Simulation summary

Task: estimate the PBEsol result for tetragonal La₂NiScO₆ (P4/mmm).
Answer: average volume per atom 11.9 Å3/atom

Task: estimate the GFN1-xTB (tight binding) result for rhombohedral CoNiSi₄ (R3̄m) (-0.75% axial strain in the [0001] direction).
Answer: average volume per atom 14.1 Å3/atom

Q: What does rev-vdW-DF2 give for tetragonal GeSnO₂ (P4mm)?
A: The average volume per atom is 16.0 Å3/atom.

As measured, Sn (I41/amd) has a volume of 27.06 Å³/atom (298 K, diffraction).
Task: estimate the optB88-vdW result for cubic Sn (I4̄3d).
Answer: average volume per atom 29.5 Å3/atom

Task: estimate the PBEsol result for cubic CsKTe (F4̄3m).
Answer: average volume per atom 51.3 Å3/atom

Task: estimate the SevenNet-l3i5 (machine-learned potential) result for monoclinic YScSi₂O₇ (C2).
Answer: average volume per atom 12.5 Å3/atom

Q: What does PET-MAD-S 1.6 (machine-learned potential) give for orthorhombic InGa₂Sb₃ (Imm2)?
A: The average volume per atom is 30.8 Å3/atom.

Task: estimate the PBE result for Ga8P5As3 (Pm) (+1.5% biaxial strain in the (100) plane).
Answer: average volume per atom 22.4 Å3/atom

Q: What does PBE give for cubic Sr₂HfSnO₆ (Fm3̄m) (external pressure of 6 GPa)?
A: The average volume per atom is 13.5 Å3/atom.

Q: What does r2SCAN give for tetragonal CsLiTa₂O₆ (P4/mmm)?
A: The average volume per atom is 13.1 Å3/atom.

As measured, unstrained Mg2Ni (P6222) has a volume of 17.17 Å³/atom (diffraction).
Task: estimate the EAM (force field) result for hexagonal Mg₂Ni (under biaxial strain of +1.2% in the (112̄0) plane) (remark: doubtful: it relaxed to a cell whose proportions differ from the given one's by over 8%).
Answer: average volume per atom 19.4 Å3/atom

Q: What does PET-OMat-S (machine-learned potential) give for orthorhombic V₂ZrSnH₂ (Pmm2) (remark: doubtful)?
A: The average volume per atom is 12.5 Å3/atom.